compound, space group, system, method, remark, result, measured
Ti5Ge3, "P63/mcm, hexagonal", -, SCAN, -, volume per atom 15.8 Å³/atom, volume 16.06 Å³/atom (diffraction)
perovskite NaOsO3, -, -, SCAN, -, E_f -1.43 eV/atom, -
EuB6, Pm-3m, -, BLYP, -, spin moment at the Eu site 6.70 μB, -
ytterbium(II) telluride (YbTe), "Fm-3m, cubic", -, r2SCAN-L, -, lattice parameter a 6.284 Å, a = 6.37 Å (diffraction)
Cs2ZnGe3Se8, "P212121, orthorhombic", -, vdW-DF3-opt2, -, E_f -0.64 eV/atom, -
zhangpeishanite (barium chlorofluoride), -, -, HSE06+D3, -, E_f -3.61 eV/atom, -
YbPO4, I41/amd, -, optB86b-vdW, -, spin moment at the Yb site 0.81 μB, -
lanthanum tritelluride (LaTe3), "Cmcm, orthorhombic", -, vdW-DF-cx, -, volume per atom 31.4 Å³/atom, -
defect stannite HgIn2Te4, -, -, revPBE+D3, -, K0 32 GPa, "bulk modulus 29.9 GPa (defect stannite, single crystal, 77 K or room temperature, ultrasonic pulse superposition)"
bismuth copper selenium oxide (BiCuOSe), "P4/nmm, tetragonal", -, PBEsol, -, G (polycrystalline average) 36.1 GPa; isotropic Young's modulus 95.2 GPa; Poisson coefficient ν in the isotropic approximation 0.320; C11 156 GPa; C12 69.4 GPa; C13 65.3 GPa, "Young's modulus 76.5 GPa (298 K), Poisson's ratio 0.25 (298 K)"
Ba4Ga4SnSe12, "P-421c, tetragonal", on the r2SCAN+rVV10 structure, "G0W0 from r2SCAN, plus r2SCAN's shift by spin-orbit coupling", -, calculated energy band gap 2.79 eV, band gap 2.16 eV (tetragonal)
L10 FePt, P4/mmm, -, "PET-OMATPES (a learned potential that was trained on r2SCAN), at its own relaxed structure and not DFT's", -, E_f -0.35 eV/atom, formation enthalpy -45.9 kJ/mol (give or take 0.02)
potassium tetrasilicate (K2Si4O9), "P63/m, hexagonal", -, HSE06+D3, -, "calculated smallest direct band-gap energy Eg,dir 7.15 eV", -
KEuGeS4, "P21, monoclinic", -, RPBE, "the same as without the splitting, since it is a metal in RPBE", frequency of the highest optical mode at Γ with LO–TO splitting 377 cm^-1, -
willemite (zinc orthosilicate), -, -, "PET-OMat (a learned potential that was trained on PBE), at its own relaxed structure and not DFT's", -, E_f -2.04 eV/atom, "formation enthalpy -1584 kJ/mol (willemite, 298 K)"
α′-NaV2O5, -, -, PBE0, -, spin moment at the V site 0.39 μB, -
cubic boron nitride, -, -, PBE+D3, -, "calculated smallest direct band-gap energy Eg,dir 8.86 eV", "BN (hexagonal (h-BN), P63/mmc): smallest direct gap 6.45 eV (film, doped, 300 K, photocurrent excitation spectroscopy)"
yellow indium monochloride, -, on the r2SCAN+rVV10 structure, G0W0 from HSE06, -, calculated energy band gap 3.37 eV, -
barium boride (BaB6), "Pm-3m, cubic", -, vdW-DF3-opt2, -, calculated energy band gap 0.00 eV, -
Ag7PbP3S12, "P21/c, monoclinic", on the r2SCAN structure, HISS, -, calculated energy band gap 3.05 eV, Ag7PbP3S12 (monoclinic): band gap 2.09 eV
NaIn(TeO3)2, "Pbca, orthorhombic", -, vdW-DF3-opt2, -, lattice parameter a 8.141 Å; b lattice parameter 13.677 Å; c 10.750 Å, "a = 8.265, b = 13.568, c = 10.673 Å (298 K, diffraction, on the paper's own axes)"
scandium trichloride (ScCl3), "R-3, rhombohedral", -, "PET-OMATPES (a learned potential that was trained on r2SCAN), at its own relaxed structure and not DFT's", -, E_f -2.43 eV/atom, "formation enthalpy -925.1 kJ/mol, or -2.397 eV/atom (298 K)"
rock-salt PbTe, Fm-3m, -, PBE, -, longitudinal elastic wave velocity 3.00 km/s; shear sound velocity 1.75 km/s; Debye characteristic temperature 169 K, "longitudinal speed of sound 2910 m/s (300 K, ultrasonic pulse-echo), transverse speed of sound 1610 m/s, or 1.61 km/s (rock-salt, ultrasonic), Debye temperature 136 K (from elastic constants, ultrasonic wave velocity)"
pyrophanite (MnTiO3), R-3, -, BLYP, the highest of several in any direction, wavenumber of the LO mode at the zone centre 645 cm^-1, -
α-Cd3P2, P42/nmc, -, revPBE+D3, -, lattice parameter a 8.710 Å; c 12.128 Å, a = 8.764 Å (tetragonal)
marcasite-type iron diselenide, -, -, rVV10, -, volume per atom 17.4 Å³/atom, volume 16.58 Å³/atom (diffraction)
orthorhombic perovskite barium zirconium trisulfide, -, -, rVV10, -, calculated energy band gap 1.09 eV, "band gap 1.83 eV (distorted perovskite, powder, diffuse reflectance and transmittance)"
rubidium metaborate (RbBO2), "R-3c, rhombohedral", -, PBE, -, "calculated smallest direct band-gap energy Eg,dir 3.90 eV", -
TbMnO3, Pnma, -, PBE, "of the electrons alone, at long wavelengths", RI 2.82; birefringence Δn 0.291, -
rock-salt sodium bromide, "Fm-3m, cubic", -, HSEsol, -, E_f -1.72 eV/atom, formation enthalpy -361 kJ/mol (compiled standard enthalpy)
Eu2ZnGe2OS6, "P-421m, tetragonal", -, HSE06+D3, -, calculated energy band gap 1.93 eV, "band gap 2.35 eV (powder, diffuse reflectance)"
Fe4O5, Cmcm, -, vdW-DF3-opt2, -, lattice parameter a 2.750 Å; b lattice parameter 9.985 Å; c 12.618 Å, "a = 2.891, b = 9.802, c = 12.58 Å (orthorhombic, N=3 member, X-ray diffraction, on the paper's own axes)"